compound & symmetry & experiment & method & remark & result \\
\hline
Janus SnSSe & P3m1 & - & MACE-MPA-0+D3(BJ) (machine-learned potential) & - & G$_H$ 19.48 GPa; VRH Young's modulus 48.65 GPa; stiffness matrix element C11 109.6 GPa; stiffness matrix element C12 37.77 GPa; stiffness matrix element C13 8.33 GPa; stiffness matrix element C33 30.36 GPa \\
orthorhombic Ag$_3$Cu$_3$Sn$_2$ & Pmm2 & - & PET-MAD-S 1.6 (machine-learned potential) & - & G$_H$ 27.36 GPa; VRH Young's modulus 74.95 GPa \\
wurtzite GaN & P63mc & shear modulus 121 GPa (hexagonal, Voigt average of measured single-crystal stiffnesses), Young's modulus 290 GPa, C11 373 GPa (wurtzite, 300 K), C12 141 GPa (wurtzite, 300 K), C13 103.7 GPa (wurtzite, 0 K, antenna-transmission acoustic resonance) & DFT (PBEsol) & - & G$_H$ 107.2 GPa; VRH Young's modulus 270.4 GPa; stiffness matrix element C11 344.5 GPa; stiffness matrix element C12 128.2 GPa; stiffness matrix element C13 92.81 GPa \\
Sc3AlN4 & I4/mmm & - & PET-MAD-S 1.6 (machine-learned potential) & - & G$_H$ 170.0 GPa; VRH Young's modulus 401.6 GPa; stiffness matrix element C11 397.7 GPa; stiffness matrix element C12 101.8 GPa; stiffness matrix element C13 113.3 GPa; stiffness matrix element C33 441.1 GPa \\
monoclinic MgCdZn$_4$O$_6$ & Cm & - & SevenNet-l3i5+D3(BJ) (machine-learned potential) & - & G$_H$ 33.06 GPa; VRH Young's modulus 91.24 GPa; Hill-averaged Poisson ratio 0.380; polycrystalline longitudinal sound velocity 5.647 km/s; transverse sound velocity v$_t$ of the polycrystalline aggregate 2.485 km/s; Debye temperature from elastic constants 357.3 K \\
tetragonal Hf$_2$Rh$_3$Zn$_3$ & P4mm & - & PET-OMAD-S (machine-learned potential) & - & G$_H$ 63.07 GPa; VRH Young's modulus 165.6 GPa; stiffness matrix element C11 220.6 GPa; stiffness matrix element C12 118.3 GPa; stiffness matrix element C13 114.4 GPa; stiffness matrix element C33 194.6 GPa \\
PtNiCu3 & P3m1 & - & PET-OMat-S (machine-learned potential) & - & G$_H$ 26.10 GPa; VRH Young's modulus 73.66 GPa; stiffness matrix element C11 180.1 GPa; stiffness matrix element C12 134.2 GPa; stiffness matrix element C13 79.20 GPa; stiffness matrix element C33 306.2 GPa \\
monoclinic Cu$_3$PS$_4$ & P2$_1$ & - & PET-OMAD-S (machine-learned potential) & - & G$_H$ 22.18 GPa; VRH Young's modulus 60.83 GPa; maximum phonon frequency at Γ (simulation cell) 473.9 cm-1; energy relative to the ordered Pmn21 structure 111.5 meV per atom; Hill-averaged Poisson ratio 0.371; polycrystalline longitudinal sound velocity 5.079 km/s \\
rhombohedral AgVS$_3$ & R3c & - & DFT (PBEsol) & doubtful & G$_H$ 21.28 GPa; VRH Young's modulus 58.40 GPa; stiffness matrix element C11 139.4 GPa; stiffness matrix element C12 72.78 GPa; stiffness matrix element C13 58.04 GPa; stiffness matrix element C33 75.26 GPa \\
tetragonal B$_2$SbP & P$\bar{4}$m2 & - & DFT (PBE) & - & G$_H$ 112.5 GPa; VRH Young's modulus 258.3 GPa; stiffness matrix element C11 287.7 GPa; stiffness matrix element C12 16.07 GPa; stiffness matrix element C13 60.64 GPa \\
trigonal SnSi$_3$C$_2$Ge$_2$ & P3m1 & - & MACE-MPA-0 (machine-learned potential) & - & G$_H$ 18.97 GPa; VRH Young's modulus 52.92 GPa; stiffness matrix element C11 165.5 GPa; stiffness matrix element C12 60.78 GPa; stiffness matrix element C13 47.79 GPa; stiffness matrix element C33 121.1 GPa \\
monoclinic Ti$_3$GeO$_8$ & P2/m & - & DFT (PBE) & - & G$_H$ 112.2 GPa; VRH Young's modulus 284.9 GPa; Hill-averaged Poisson ratio 0.270; polycrystalline longitudinal sound velocity 8.832 km/s; transverse sound velocity v$_t$ of the polycrystalline aggregate 4.959 km/s \\
tetragonal Al$_2$AsSb & P$\bar{4}$m2 & - & DFT (PBEsol) & - & G$_H$ 33.18 GPa; VRH Young's modulus 84.39 GPa; stiffness matrix element C11 112.5 GPa; stiffness matrix element C12 26.23 GPa; stiffness matrix element C13 46.40 GPa \\
rhombohedral Rb$_3$AuO$_2$ & R$\bar{3}$c & - & MACE-MPA-0+D3(BJ) (machine-learned potential) & - & G$_H$ 9.60 GPa; VRH Young's modulus 25.90 GPa; stiffness matrix element C11 35.54 GPa; stiffness matrix element C12 20.61 GPa; stiffness matrix element C13 21.71 GPa; stiffness matrix element C33 71.07 GPa \\
hcp Cu & - & Cu (Fm-3m): shear modulus 45.5 GPa (polycrystal, 291 K, worked, oscillation method); Cu (fcc, Fm-3m): Young's modulus 130 GPa (298 K) & PET-MAD-S 1.6 (machine-learned potential) & - & G$_H$ 48.73 GPa; VRH Young's modulus 130.8 GPa; stiffness matrix element C11 211.1 GPa; stiffness matrix element C12 117.7 GPa; stiffness matrix element C13 82.77 GPa; stiffness matrix element C33 252.7 GPa \\
tetragonal MoSiC$_2$ & P$\bar{4}$m2 & - & PET-OMat-S (machine-learned potential) & - & G$_H$ 53.88 GPa; VRH Young's modulus 148.8 GPa; stiffness matrix element C11 283.9 GPa; stiffness matrix element C12 139.6 GPa; stiffness matrix element C13 174.6 GPa; stiffness matrix element C33 356.8 GPa \\
orthorhombic CdB$_4$Ge & Pmmm & - & PET-MAD-S 1.6 (machine-learned potential) & - & G$_H$ 45.51 GPa; VRH Young's modulus 122.1 GPa; Hill-averaged Poisson ratio 0.342; polycrystalline longitudinal sound velocity 5.699 km/s; transverse sound velocity v$_t$ of the polycrystalline aggregate 2.796 km/s; Debye temperature from elastic constants 422.2 K \\
L12 NiAu$_3$ & Pm$\bar{3}$m & - & RPBE & - & G$_H$ 19.12 GPa; VRH Young's modulus 54.85 GPa; stiffness matrix element C11 147.1 GPa; stiffness matrix element C12 135.3 GPa; stiffness matrix element C44 39.75 GPa; Hill-averaged Poisson ratio 0.434 \\
monoclinic HfSiC$_2$ & Cm & - & PET-OMAD-S (machine-learned potential) & - & G$_H$ 37.15 GPa; VRH Young's modulus 103.5 GPa; Hill-averaged Poisson ratio 0.394; polycrystalline longitudinal sound velocity 5.299 km/s; transverse sound velocity v$_t$ of the polycrystalline aggregate 2.221 km/s; Debye temperature from elastic constants 320.4 K \\
tetragonal CaMgBiF & P4/nmm & - & PET-MAD-S 1.6 (machine-learned potential) & - & G$_H$ 23.55 GPa; VRH Young's modulus 60.56 GPa; stiffness matrix element C11 95.28 GPa; stiffness matrix element C12 21.56 GPa; stiffness matrix element C13 32.43 GPa; stiffness matrix element C33 64.49 GPa \\
marcasite-type OsP2 & Pnnm & - & DFT (PBEsol) & - & G$_H$ 164.4 GPa; VRH Young's modulus 397.6 GPa; Hill-averaged Poisson ratio 0.209; polycrystalline longitudinal sound velocity 6.827 km/s; transverse sound velocity v$_t$ of the polycrystalline aggregate 4.140 km/s \\
L12 NbZn3 & Pm-3m & - & SevenNet-l3i5 (machine-learned potential) & - & G$_H$ 42.03 GPa; VRH Young's modulus 113.7 GPa; stiffness matrix element C11 163.8 GPa; stiffness matrix element C12 111.2 GPa; stiffness matrix element C44 57.52 GPa; Hill-averaged Poisson ratio 0.353 \\
Zn₃SSeTe & P3m1 & - & Stillinger-Weber (force field) & - & G$_H$ 35.55 GPa; VRH Young's modulus 94.63 GPa; stiffness matrix element C11 163.3 GPa; stiffness matrix element C12 80.69 GPa; stiffness matrix element C13 59.99 GPa; stiffness matrix element C33 125.7 GPa \\
MgCdZnO3 & Cm & - & MACE-MPA-0+D3(BJ) (machine-learned potential) & - & G$_H$ 30.88 GPa; VRH Young's modulus 84.75 GPa \\